Calculations on ZrSSe (P3m1) with hybrid DFT (HSE06) yield a calculated band gap of 1.11 eV. In experiments on ZrSSe (alloy, P-3m1), the band gap is 1.32 eV (optical absorption). Calculations on Ta2W2S5Se3 (Pm) with PBE+D3(BJ) (remark: doubtful) yield a density of states within about 0.4 eV of the Fermi level of 0.439 states/eV per atom. With PBE+D3(BJ), we obtain for HfTi4Se10 (P-3m1) (+0.8% biaxial strain in the (0001) plane) (remark: doubtful: the average over energy may be far from the value at the Fermi level itself, and can even change the other way) a density of states within about 0.4 eV of the Fermi level of 0.293 states/eV per atom. With DFT (r2SCAN), we obtain for EuBi3 (P4/mmm) (+1.5% biaxial strain in the (001) plane, other dimensions held) (remark: doubtful: the k-mesh, or the interpolation on it, may be too coarse) an energy relative to the unstrained cell of 4.446 meV/atom and a mean in-plane stress, positive in tension of 1.415 GPa. With DFT-PBEsol, we obtain for SnPb$_4$Se$_5$ (I4/mmm, no. 139) a lattice constant a of 4.293 Å, a lattice constant c of 30.36 Å, a density of 7.968 g/cm³, a mean distance to the nearest neighbour of 3.015 Å, a shortest distance from Pb to its first shell of neighbours of 3.028 Å and a longest distance from Pb to its first shell of neighbours of 3.082 Å. With DFT-PBE, we obtain for Ni$_7$Y$_3$C$_2$ (P6$_3$/mmc, no. 194) a largest spin moment on one atom of 0.000 μB. With r2SCAN+rVV10, we obtain for In$_2$PBr (Pmn2$_1$, no. 31) (+3% uniaxial strain along [100]) (remark: doubtful: the k-points may have missed a band edge, or a crossing of bands) a calculated band gap of 0.56 eV. With r2SCAN+D3(BJ)-ATM, we obtain for ZrHfSrBaO$_6$ (P4/nmm, no. 129) an energy relative to the F-43m order of 0.505 meV/atom.